Q: What does PBE+D3 give for SiO2 [Cc] (-1.5% uniaxial strain along [100])?
A: The calculated band gap is 5.80 eV.
In experiments on unstrained SiO2 (quartz, P3121), the band gap is 9.0 eV (approximate).

Q: What does GGA-PBEsol give for K2MgZnH6 [Fm-3m]?
A: The crystallographic density D_x is 2.478 g/cm^3, the average nearest-neighbour interatomic distance is 2.055 Å, the unit-cell edge length a is 7.754 Å and the mean distance between the potassium site and the 12 closest atoms is 2.742 Å.

Q: What does HSEsol give for Y2GaAlN4 [P3m1]?
A: The calculated min. direct gap is 2.486 eV.

Task: estimate the DFT-LDA result for 6H-SiC (relaxed from P63mc polymorph 2).
Answer: calculated min. direct gap 3.084 eV
As measured, SiC (3C, F-43m) has a smallest direct gap of 6.0 eV (298 K).

Q: What does MACE-MPA-0 (machine-learned potential) give for InS [Fm-3m]?
A: The incompressibility is 53 GPa.

Q: What does GGA-PBE give for Mg3ZnO4 [Pmmm] (+2.25% shear strain between [001] and [100])?
A: The average nearest-neighbour interatomic distance is 2.107 Å, the minimum first-shell distance around Zn is 2.133 Å and the first-shell Zn bond distance (max.) is 2.199 Å.

Task: estimate the r²SCAN result for Ba2CaTi3O9 [Cmmm].
Answer: CBM effective mass 0.62 m_e

Task: estimate the MACE-MPA-0 (machine-learned potential) result for CaBGeP [P4/nmm].
Answer: isotropic shear modulus μ (Hill approximation) 20.96 GPa, aggregate Young's modulus Y (VRH) 55.91 GPa, elastic modulus C11 85.87 GPa, elastic modulus C12 72.50 GPa, elastic modulus C13 26.63 GPa and elastic modulus C33 89.72 GPa

Task: estimate the PET-OMAD-S (machine-learned potential) result for luzonite-type Ga0.75In0.25P.
Answer: formation energy from the elements -0.33 eV atom⁻¹

Task: estimate the PBE0 result for CuYS2 [I-42d].
Answer: calculated min. direct gap 3.388 eV

Task: estimate the r²SCAN result for Pb2BiNbO6 [I4/m].
Answer: average volume per atom 15.0 A^3/atom

Task: estimate the PET-OMat-S (machine-learned potential) result for TiTaNi3Al3 [R3m] (remark: without LO-TO splitting).
Answer: ω_max(Γ) 326 cm⁻¹

Task: estimate the GGA-PBEsol result for W2Mo2S7Se [P3m1] ((0001)-plane biaxial strain: +1%).
Answer: reciprocal of the direction-averaged inverse hole effective mass 0.777 m_e

Task: estimate the PBE+D3 result for AuI [P4_2/ncm].
Answer: calculated band gap 1.11 eV

Q: What does GGA-PBE give for La2AgZnSb4 [P-4m2] ((001)-plane biaxial strain: -1%)?
A: The average volume per atom is 26.5 A^3/atom.

Q: What does DFT-LDA give for Li2NbOsO6 [R3] (+2.4% (0001) biaxial strain, out-of-plane dimension fixed)?
A: The average nearest-neighbour interatomic distance is 1.962 Å, the minimum first-shell distance around Li is 2.087 Å and the first-shell Li bond distance (max.) is 2.108 Å.

Q: What does r²SCAN give for L12 TiPt3 [Pm-3m] ((001)-plane biaxial strain: +1.2%)?
A: The crystallographic density D_x is 17.20 g/cm^3, the average nearest-neighbour interatomic distance is 2.774 Å, the minimum first-shell distance around Ti is 2.774 Å, the first-shell Ti bond distance (max.) is 2.808 Å and the relative change in the (001) interplanar spacing is -1.290 %.

Q: What does SevenNet-l3i5 (machine-learned potential) give for Ge2ZrTiO6 [P4/mmm] (remark: without LO-TO splitting)?
A: The ω_max(Γ) is 791 cm⁻¹.

Task: estimate the GGA-PBE result for ZrSiSe4 [Cmmm].
Answer: formation energy from the elements -0.63 eV atom⁻¹

Task: estimate the GGA-PBE result for a 2D form of Bi2Sb4Se3Te6.
Answer: ionisation energy 5.14 eV

Q: What does GGA-PBE give for ordered Sn0.25Si0.75O2 [Fmm2] (at p = 1 GPa) (remark: doubtful)?
A: The reciprocal of the direction-averaged inverse hole effective mass is 2.026 m_e.

Task: estimate the GGA-PBE result for TaNbV3Mn [R3m] (-1% biaxial strain in the (0001) plane).
Answer: DOS within ~0.2 eV of E_F 0.494 states/eV per atom, strain energy per atom 2.959 meV per atom and average in-plane stress (tensile positive) -2.997 GPa

Task: estimate the DFT-LDA result for PtNi7Ge7Si [Cm].
Answer: calculated band gap 0.00 eV

Task: estimate the GGA-PBE result for Ca3Al2N4 [C2/c] (-2% uniaxial strain along [001]).
Answer: average volume per atom 13.4 A^3/atom
Experimentally, unstrained Ca3Al2N4 (C2/c) has a volume of 13.42 Å³/atom (293 K, diffraction).